DFT results

Crystal, Symmetry, lab value, Functional, Atomic volume [Å^3/atom]
gallium hafnium selenide (Ga₂HfSe₄), R3m, -, r²SCAN, 26.0
thallium cadmium chloride (TlCdCl₃), Pnma, volume = 26.44 Å³/atom (diffraction), r2SCAN+rVV10, 26.5
ScZrCoNi₂ZnSb₃, P3m1, -, r2SCAN+rVV10, 18.1
calcium indium telluride (Ca₃InTe₄), Pm3̄m, -, r²SCAN, 32.1